tiemannite (mercury(II) selenide), (110) surface, d_slab = 13.0 Å by HSE06 -> theoretical smallest direct gap 0.964 eV [measured: bulk HgSe (F-43m): band gap = 0.0 eV (zero-gap material)]
aluminum(III) oxide (11-20) in R3m, d_slab = 6.0 Å by r2SCAN -> theoretical smallest direct gap 4.846 eV [measured: bulk Al2O3 (α, R-3c): band gap = 8.7 eV (single crystal)]
indium monophosphide, (110) thin film, approximately 8 Å thick, with Sb on the outermost P sites by LDA -> theoretical smallest direct gap 0.534 eV
MgGaInO4 in R3m by HSE06 -> theoretical smallest direct gap 3.875 eV
KO3Cl, (010) film, about 11 Å thick by HSE06 -> theoretical smallest direct gap 6.924 eV
MoSTe in R3m by r²SCAN+D3(BJ) -> theoretical smallest direct gap 1.513 eV
Ge5Si (100) in I-4m2, H-capped slab of thickness 8.1 Å by PBE -> theoretical smallest direct gap 1.052 eV
Si3H, 2D form, H → Cl in the outermost H layer by HSE06 -> theoretical smallest direct gap 2.254 eV
ordered Cd0.5Zn0.5Se0.75Te0.25 (010) in Cm, d_slab = 8.4 Å by PBE0@PBE -> theoretical smallest direct gap 3.141 eV
güggenite (Cu2MgO3), (100) surface, d_slab = 4.0 Å by PBEsol -> theoretical smallest direct gap 0.220 eV [measured: bulk Cu2MgO3 (Pmmn): band gap = 1.0 eV]
zinc-blende CdSe in F-43m, (110) surface, 8.6 Å film by HSE06@PBE -> theoretical smallest direct gap 2.174 eV [measured: bulk CdSe (sphalerite, F-43m): band gap = 1.7 eV (300 K, direct)]
ordered InP0.5As0.5 (11-20) in R3m, d_slab = 10.7 Å by HSE06 -> theoretical smallest direct gap 1.420 eV